Simulation summary

formula  symmetry  system  theory  result  observed
Ga3Ti7Hf3Sb3  No. 189  -  r2SCAN+rVV10  total magnetic moment per atom 0.00 Bohr magnetons per atom  -
Pd2YSr  No. 11  -  r2SCAN+rVV10  crystallographic density D_x 6.64 g/cm^3; energy above the lowest-energy combination of other phases 7 meV atom⁻¹; atomisation energy per atom 4.54 eV atom⁻¹; DOS at E_F 0.53 per eV per atom  -
ZnBe2S3  Fdd2  -  DFT-r2SCAN  high-frequency dielectric constant ε_∞ (r2SCAN) 5.15  -
CsCl-type RhHf  -  -  DFT-PBEsol  E_form -0.82 eV atom⁻¹  formation enthalpy -191.6 kJ/mol (experimental value quoted from Topor and Kleppa)
Y8CN3  No. 166  (0001)-oriented surface  DFT-r2SCAN  work function φ 3.84 eV  -
monoclinic AlGaO3  -  (1 0 0)-oriented surface  r2SCAN+rVV10  surface energy per unit area 1.03 J m⁻²  -
Li4Ni3Fe3W2O16  Cm  -  r2SCAN+U  crystallographic density D_x 5.76 g/cm^3; energy above the lowest-energy combination of other phases 63 meV atom⁻¹  -
K2UO4 (potassium monouranate)  No. 139  -  DFT-r2SCAN  incompressibility 67 GPa  -